First-principles data

With r2SCAN+D3(BJ), we obtain for IO2F in Cc (+3% biaxial strain in the (010) plane) (remark: doubtful: it relaxed to a cell whose proportions differ from the given one's by over 8%; without LO-TO splitting) a maximum zone-center phonon frequency (no LO-TO splitting) of 892 cm⁻¹. With rVV10, we obtain for Ni4TeS3 in Pm, monoclinic (-0.75% uniaxial strain along [100]) (remark: without LO-TO splitting) a maximum zone-center phonon frequency (no LO-TO splitting) of 335 cm⁻¹. With PET-OMat-S (machine-learned potential), we obtain for InHgAgSe3 in Cm, monoclinic (remark: without LO-TO splitting) a maximum zone-center phonon frequency (no LO-TO splitting) of 200 cm⁻¹. Calculations on PbTe in P63/mmc (+1.6% uniaxial strain along [11-20], other dimensions held) with DFT (PBEsol) (remark: without LO-TO splitting) yield a maximum zone-center phonon frequency (no LO-TO splitting) of 105 cm⁻¹. In experiments on unstrained PbTe (rocksalt, Fm-3m), the highest zone-centre phonon is 25.81 cm⁻¹ (single crystal, 100 K, inelastic neutron scattering). With WC, we obtain for Mo3Nb in Fm-3m, cubic (remark: without LO-TO splitting) a maximum zone-center phonon frequency (no LO-TO splitting) of 247 cm⁻¹. With PET-OMat-S (machine-learned potential), we obtain for Bi4PtPd3La4 in P-43m, cubic (remark: without LO-TO splitting) a maximum zone-center phonon frequency (no LO-TO splitting) of 135 cm⁻¹. With optB88-vdW, we obtain for NbS2 in R-3m, rhombohedral (-1.5% biaxial strain in the (0001) plane) (remark: without LO-TO splitting) a maximum zone-center phonon frequency (no LO-TO splitting) of 394 cm⁻¹. When unstrained NbS2 (3-layer polytype, R3m) is measured, the highest zone-centre phonon is 450 cm⁻¹ (Raman spectroscopy). With DFT (r2SCAN), we obtain for MoMgO4 in P21/c, monoclinic (remark: without LO-TO splitting) a maximum zone-center phonon frequency (no LO-TO splitting) of 1017 cm⁻¹. Calculations on ThSrF6 in Fm-3m, cubic with hybrid DFT (HSE06) (remark: without LO-TO splitting) yield a maximum zone-center phonon frequency (no LO-TO splitting) of 560 cm⁻¹. With DFT (r2SCAN), we obtain for Hg2Cd4S4TeSe in P1, triclinic (+4.5% biaxial strain in the (001) plane) (remark: without LO-TO splitting) a maximum zone-center phonon frequency (no LO-TO splitting) of 264 cm⁻¹. With DFT (PBEsol), we obtain for Zn6S2TeSe3 in P1, triclinic (-0.75% uniaxial strain along [001]) (remark: without LO-TO splitting) a maximum zone-center phonon frequency (no LO-TO splitting) of 312 cm⁻¹. With optB88-vdW, we obtain for Al2TiHf in P4/mmm, tetragonal (+4.5% shear strain between [001] and [110]) (remark: without LO-TO splitting) a maximum zone-center phonon frequency (no LO-TO splitting) of 311 cm⁻¹.